When AsGa4In2PSb4 (P3m1) (2 + 2 superlattice) is calculated with PBE+D3, the volume per atom is 29.1 Å3/atom.
We ran DFT-LDA on NiPdSi2 (Pmmn) and found that its calculated E_gap is 0.00 eV.
Experimentally, HfO4Ti (orthorhombic, Pbcn) has an optical gap of 3.42 eV (film, annealed, indirect allowed transition, XPS Hf:Ti 0.38:0.62, optical absorption). When HfO4Ti (I-4m2) (1 + 1 superlattice) is calculated with PBE+SOC, the calculated E_gap is 2.30 eV.
We ran HSE06@PBE on GeO4Sn (P-421m) and found that its calculated E_gap is 2.87 eV.
We ran DFT (PBEsol) on Cd2SSeTeZn (Pmn21) (2 + 2 superlattice) (remark: doubtful) and found that its harmonic mean of the directional hole effective masses is 0.135 m_e.
We ran DFT (PBEsol) on AsBiLi2Mg2 (Pmm2) (3 + 3 superlattice) and found that its mean separation ⟨d⟩ between bismuth and its 9 closest neighbors is 2.950 Å.
As measured, Ag (Fm-3m) has a plasma energy of 9 eV (approximate, Drude plasma energy). We ran DFT-LDA on Ag (Fm-3m) and found that its direction-averaged Drude plasma frequency is 9.206 eV and its orientationally averaged ρλ figure of merit is 8.355 10⁻¹⁶ Ω m².
When Al2AsB2N2P (P-6m2) (2 + 2 superlattice) is calculated with PBE+D3(BJ), the mass per unit volume is 3.000 g/cc, the nearest-neighbor distance averaged over all atoms is 1.855 Å, the cell length a is 3.205 Å, the unit-cell edge length c is 26.07 Å, the mean separation ⟨d⟩ between arsenic and its 3 closest neighbors is 1.869 Å and the mean separation ⟨d⟩ between phosphorus and its 3 closest neighbors is 1.850 Å.
When Cu2MnS2Se2Sn (Fmm2) (1 + 1 superlattice) is calculated with PET-OMat-S (machine-learned potential), the ΘD (elastic) is 249.7 K.
When Ga2InN3 (P3m1) is calculated with DFT (PBEsol), the harmonic mean of the directional hole effective masses is 0.209 m_e.
We ran r2SCAN meta-GGA on AgAuCuIn (Pmm2) (2 + 2 superlattice) and found that its mean separation ⟨d⟩ between gold and its 12 closest neighbors is 2.902 Å.
When O4SiSn (Pmn21) is calculated with rigid-ion Morse (force field), the volume per atom is 10.1 Å3/atom.
We ran PBE+D3(BJ) on Br3Cl3HfZr (P-62m) (2 + 2 superlattice) and found that its calculated E_gap is 0.00 eV.
When SSe2TeZn4 (I-42m) is calculated with DFT (PBE), the volume per atom is 24.0 Å3/atom.
When CuNi (P4/nmm) (2 + 2 superlattice) is calculated with DFT (PBE), the mass per unit volume is 8.912 g/cc, the nearest-neighbor distance averaged over all atoms is 2.491 Å, the cell length a is 2.521 Å, the unit-cell edge length c is 7.167 Å, the mean separation ⟨d⟩ between nickel and its 12 closest neighbors is 2.506 Å and the mean separation ⟨d⟩ between copper and its 12 closest neighbors is 2.545 Å.
We ran DFT (PBE) on CNNb2 (Pmm2) and found that its cell length a is 2.868 Å, its b-axis lattice constant is 3.014 Å, its unit-cell edge length c is 5.203 Å, its mass per unit volume is 7.819 g/cc, its nearest-neighbor distance averaged over all atoms is 2.244 Å and its mean separation ⟨d⟩ between niobium and its 6 closest neighbors is 2.253 Å.
We ran DFT (PBEsol) on Sc2TaNbRu2Fe2 (P4mm) (1 + 1 superlattice) and found that its calculated E_gap is 0.00 eV.
When a freestanding sheet of Sc2SeTe2 is calculated with PBE+D3(BJ), the cell length a is 4.010 Å, the nearest-neighbor distance averaged over all atoms is 2.777 Å and the out-of-plane distance between the outermost atoms is 6.705 Å.
When a freestanding sheet of HfSSe (two layers, parallel, S over Hf) is calculated with PBE+D3(BJ), the cell length a is 3.666 Å, the nearest-neighbor distance averaged over all atoms is 2.582 Å, the out-of-plane distance between the outermost atoms is 9.130 Å and the spacing d between monolayer centers in the bilayer is 6.098 Å.
We ran DFT (PBEsol) on As2OSr4 (I4/mmm) and found that its volume per atom is 26.9 Å3/atom.
We ran PBEsol+D3(BJ) on a freestanding sheet of GaInSe2 (remark: doubtful: it includes the strain energy of another functional's geometry) and found that its formation energy per atom is -0.36 eV atom⁻¹.
We ran DFT (PBEsol) on a freestanding sheet of Bi2GeTe4 (remark: doubtful) and found that its EA is 4.32 eV.
When C2Ta2TiV (Pm) is calculated with DFT (PBE), the DOS near EF (about ±0.4 eV) is 0.475 states/eV per atom.
When Ge2MoSi2W (Amm2) (1 + 1 superlattice) is calculated with MACE-MPA-0 (machine-learned potential), the bulk modulus B0 is 202 GPa.
When CdHgSTe (P3m1) is calculated with PET-OMat-S (machine-learned potential), the formation energy per atom is -0.28 eV atom⁻¹.
We ran DFT (PBE) on PdPtGeSi (Pm) (2 + 2 superlattice) and found that its mass per unit volume is 10.46 g/cc, its nearest-neighbor distance averaged over all atoms is 2.466 Å, its cell length a is 6.157 Å, its b-axis lattice constant is 3.629 Å, its unit-cell edge length c is 11.43 Å and its cell angle beta (conventional cell) is 90.03 °.
Experiment gives ZrO2 (P21/c) a volume of 11.74 Å³/atom (diffraction). We ran PET-MAD-S 1.6 (machine-learned potential) on anatase-type ZrO2 (I41/amd) and found that its volume per atom is 14.4 Å3/atom.
We ran DFT (PBEsol) on Ga2InO6Sc (R3) (2 + 2 superlattice) and found that its mass per unit volume is 6.053 g/cc, its nearest-neighbor distance averaged over all atoms is 1.970 Å, its cell length a is 5.222 Å, its unit-cell edge length c is 27.55 Å, its mean separation ⟨d⟩ between indium and its 6 closest neighbors is 2.176 Å and its mean separation ⟨d⟩ between scandium and its 6 closest neighbors is 2.123 Å.
We ran DFT (PBEsol) on Ag2AlGaTe4 (P3m1) (2 + 2 superlattice) and found that its DOS near EF (about ±0.4 eV) is 0.258 states/eV per atom.
We ran GLLB-SC on Br2Pb (P42/mnm) (remark: doubtful) and found that its electron band mass is 0.39 m_e.
When HfZrTi2Si2Ge2 (Pm) (1 + 1 superlattice) is calculated with DFT (PBEsol), the formation energy per atom is -0.82 eV atom⁻¹.
We ran DFT-LDA on PdBrCl (Cc) (1 + 1 superlattice) and found that its formation energy per atom is -0.60 eV atom⁻¹.